With HSE06, we obtain for the (010) surface of Lu2Si2O7 (P21/c) (15.9 Å film) an E_vac − E_CBM of 2.1 eV.
With PBEsol, we obtain for Rb2KAt3 (P-3m1) a computed E_g of 2.9 eV.
Calculations on hexagonal TiPdIn (P-62m, #189) with HSE06 yield a density of states within about 0.2 eV of the Fermi energy of 0.255 states/eV per atom, a spin polarization P close to the Fermi level of 14.99 % and a maximum site-projected spin moment of 0.677 Bohr magnetons.
Calculations on a (0001)-oriented film of Ti2VMo2 (thickness t ≈ 14 Å (ordered-cell indices)) with HSE06 yield a vacuum work function of 3.5 eV.
With vdW-DF-cx, we obtain for a sheet of Ga2TeSe a computed widest gap in the density of states around E_F of 1.598 eV and a computed E_LUMO − E_HOMO of 1.598 eV.
Calculations on wurtzite cadmium oxide (P63mc, #186) with PBEsol+D3 yield a ΔH_f of -1.1 eV/atom. In experiments on CdO (Fm-3m), the formation enthalpy is -258.4 kJ/mol, or -1.339 eV/atom (298 K, Kubaschewski thermochemical tables).
Calculations on the (110) surface plane of monoclinic Ca2Ni3O8 (C2/m, #12) (15.0 Å thick) with BEEF-vdW (remark: doubtful: it includes the strain energy of another functional's geometry) yield a surface energy σ of 1.0 J/m^2.
Calculations on the (100) surface plane of tetragonal Sr2ScO3F (P4/nmm, #129) (8.0 Å thick) with HSE06 yield an IP of 5.4 eV.
With SevenNet-0 (machine-learned potential), we obtain for the (110) surface plane of cubic Y2RuNi (Fm-3m, #225) (7.1 Å thick) a surface energy σ of 1.1 J/m^2.
With rigid-ion Morse (force field), we obtain for the (010) surface plane of orthorhombic-I zirconium dioxide (Pbca, #61) (15.1 Å thick) a surface energy σ of 2.9 J/m^2. Measurements on ZrO2 (amorphous) find a mean surface energy of 0.7 J/m² (surface enthalpy, derived from calorimetric data).
Calculations on triclinic ordered Sc2Hf2.5Zr0.5Co2 (P1, #1) with r2SCAN yield a volume of 19 Å³/atom.
Calculations on orthorhombic Co2WGe2 (Fmmm, #69) with HSE06 yield a Debye temperature (elastic) of 335.4 K.
With PBEsol, we obtain for F at the C position (next to 2 Ta and 4 Ti) in tetragonal TaTi4C5 (I4/m, #87) (1/15 substitution) a substitution energy of -2.4 eV.
With HISS+SOC, we obtain for the (001) surface plane of monoclinic AgCuO2 (P21/c, #14) (7.2 Å thick) (remark: doubtful: it includes the strain energy of another functional's geometry) a surface energy σ of 1.7 J/m^2.
Calculations on As at the Se position (site 6 of 8) in triclinic TiVSn2Se8 (P1, #1) (1/16 substitution) with r²SCAN+D3(BJ) yield a density of states within about 0.4 eV of the Fermi energy of 0.306 states/eV per atom, a spin polarization P close to the Fermi level of 38.35 %, a net μ_spin per cell of 2.486 Bohr magnetons and a maximum site-projected spin moment of 1.566 Bohr magnetons.
With PET-OMat-S (machine-learned potential), we obtain for Ga at the Si position in wurtz-stannite Ag2ZnSiS4 (1/4 substitution) a substitution energy of 0.4 eV.